rhombohedral In<sub>3</sub>AlN<sub>4</sub> in R3m / GFN1-xTB (tight binding) (remark: without LO-TO splitting) / highest-frequency Γ mode without LO–TO splitting 507 cm⁻¹
WC-type HfS, under biaxial strain of -1.2% in the (11-20) plane / DFT-LDA / mean density of states in a window of roughly ±0.2 eV centred on E<sub>F</sub> 0.074 states/eV per atom
herzenbergite (SnS), under biaxial strain of -3% in the (001) plane / DFT-LDA (remark: without LO-TO splitting) / highest-frequency Γ mode without LO–TO splitting 289 cm⁻¹
Li2 S1 Se2 Te1 Tl2 in P1 / r2SCAN meta-GGA / hole effective mass m<sub>h</sub>* harmonically averaged over directions 0.373 m0 / ω<sub>max</sub>(Γ) of the simulation cell 362.0 cm⁻¹ / energy relative to the composition-weighted average of Li<sub>2</sub>Tl<sub>2</sub>STe<sub>3</sub> and Li<sub>2</sub>Tl<sub>2</sub>SSe<sub>3</sub> in their C2 forms 4.130 meV/atom
Na2CaPbCl6 in R3 / r2SCAN meta-GGA / enthalpy of formation -2.07 eV/atom
rhombohedral InAl<sub>3</sub>N<sub>3</sub>As in R3m, (0001) in-plane biaxial strain of +1.5%, no out-of-plane cell relaxation / vdW-DF2 / mean density of states in a window of roughly ±0.2 eV centred on E<sub>F</sub> 0.113 states/eV per atom / elastic strain energy 4.658 meV/atom / average in-plane stress (σ<sub>xx</sub> + σ<sub>yy</sub>)/2 (tensile > 0) 3.268 GPa
tetragonal NbCu<sub>3</sub> in I4/mmm / DFT (PBEsol) (remark: without LO-TO splitting) / highest-frequency Γ mode without LO–TO splitting 241 cm⁻¹
tetragonal W<sub>3</sub>Al<sub>4</sub> in I4/mmm, using the W<sub>3</sub>Si<sub>4</sub> cell parameters / DFT (PBEsol) / mean density of states in a window of roughly ±0.2 eV centred on E<sub>F</sub> 0.676 states/eV per atom
TlSe-type KInS<sub>2</sub> / DFT (PBEsol) / elastic constant C<sub>13</sub> 8.23 GPa / elastic constant C<sub>33</sub> 97.44 GPa / elastic constant C<sub>44</sub> 10.26 GPa / Hill-averaged Poisson ratio 0.256 / polycrystalline longitudinal sound velocity 3.586 km/s / transverse elastic wave velocity in the polycrystal 2.055 km/s
rhombohedral MnS<sub>2</sub> in R-3m, under biaxial strain of +3.6% in the (0001) plane / rVV10 / mean density of states in a window of roughly ±0.2 eV centred on E<sub>F</sub> 0.289 states/eV per atom / Fermi-surface average of v<sub>F</sub> 1.890 10⁵ m/s / spin polarisation near the Fermi level -65.36 % / highest spin moment of any atom 2.947 μ_B / elastic strain energy 18.13 meV/atom / average in-plane stress (σ<sub>xx</sub> + σ<sub>yy</sub>)/2 (tensile > 0) 4.084 GPa [measured: unstrained MnS2 (Pa-3): ordered moment = 5 μB (for Mn, 4.2 K)]
tetragonal DyRuAsO in P4/nmm / PET-OMat-S (machine-learned potential) / average volume per atom 16.5 Å³ per atom [measured: volume = 16.20 Å³/atom (295 K, diffraction)]
α-Ga<sub>2</sub>O<sub>3</sub> / DFT (PBEsol) / K<sub>0</sub> 219 GPa [measured: bulk modulus = 220 GPa (powder, synchrotron X-ray diffraction in a diamond-anvil cell)]
tetragonal Y<sub>2</sub>LuCrO in P4/mmm, pressure: 15 GPa / r²SCAN+rVV10 / total magnetic moment per atom 0.70 μB/atom
Li5In4 in P-3m1 / LDA (VWN) / mean density of states in a window of roughly ±0.2 eV centred on E<sub>F</sub> 0.170 states/eV per atom
trigonal MgLaCuP<sub>2</sub> in P3m1 / DFT (PBEsol) / enthalpy of formation -0.92 eV/atom
cubic MgO in Fm-3m, uniaxial strain ε = +0.75% along [111] / WC / average volume per atom 9.4 Å³ per atom [measured: unstrained MgO (Fm-3m): volume = 9.34 Å³/atom (diffraction)]
rock-salt ScSe in Fm-3m, +1% biaxial strain in the (001) plane / r2SCAN meta-GGA / theoretical E<sub>g</sub> 0.00 eV
orthorhombic V<sub>3</sub>C<sub>2</sub>N in Immm, under biaxial strain of +1.5% in the (001) plane / DFT (PBEsol) (remark: without LO-TO splitting) / highest-frequency Γ mode without LO–TO splitting 689 cm⁻¹
trigonal CsInMo<sub>2</sub>O<sub>8</sub> in P-3m1, using the RbInMo<sub>2</sub>O<sub>8</sub> cell parameters / HSE06+BSE / binding energy E<sub>b</sub> of the lowest-energy direct exciton 2.442 eV / spectral position of the lowest-energy bright exciton 4.084 eV / n<sub>BSE</sub>(589 nm) 1.823
trigonal SrEuCu<sub>2</sub>As<sub>2</sub> in P-3m1 / DFT (PBEsol) / total magnetic moment per atom 1.17 μB/atom
Cu2CdSiSSe3 in Cm / DFT-LDA (remark: without LO-TO splitting) / highest-frequency Γ mode without LO–TO splitting 464 cm⁻¹
rhombohedral SnGe<sub>2</sub>C in R3m / DFT-LDA / wavenumber of the lowest-lying optical phonon at the Brillouin zone centre (negative if imaginary) 79.36 cm⁻¹
TiCu2Ir in Fm-3m / DFT (PBEsol) / theoretical E<sub>g</sub> 0.00 eV
PdCu2 in C2/m / WC / mean density of states in a window of roughly ±0.2 eV centred on E<sub>F</sub> 0.346 states/eV per atom
trigonal SrBePH in P3m1 / HLE17 / hole effective mass m<sub>h</sub>* harmonically averaged over directions 3.275 m0
3R-MoS2 in R3m, at 2 GPa / vdW-DF-cx / wavenumber of the lowest-lying optical phonon at the Brillouin zone centre (negative if imaginary) 291.4 cm⁻¹
Bi3Sb2Te in P-3m1 / DFT (PBEsol) / mean density of states in a window of roughly ±0.2 eV centred on E<sub>F</sub> 0.608 states/eV per atom
orthorhombic ScInN<sub>2</sub> in Pmmn, pressure: 2 GPa / HSE06 hybrid DFT / theoretical E<sub>g</sub> 2.96 eV
rhombohedral GaAlNP in R3m, pressure: 6 GPa / DFT (PBEsol) / average volume per atom 14.7 Å³ per atom
rhombohedral CdTi<sub>2</sub>C in R3m / DFT (PBEsol) / wavenumber of the lowest-lying optical phonon at the Brillouin zone centre (negative if imaginary) 84.77 cm⁻¹
tetragonal V<sub>4</sub>GaGe in P4/mmm, under biaxial strain of -2% in the (001) plane / WC / mean density of states in a window of roughly ±0.2 eV centred on E<sub>F</sub> 0.748 states/eV per atom
cubic TiNi<sub>2</sub>In in Fm-3m / DFT-LDA / theoretical E<sub>g</sub> 0.00 eV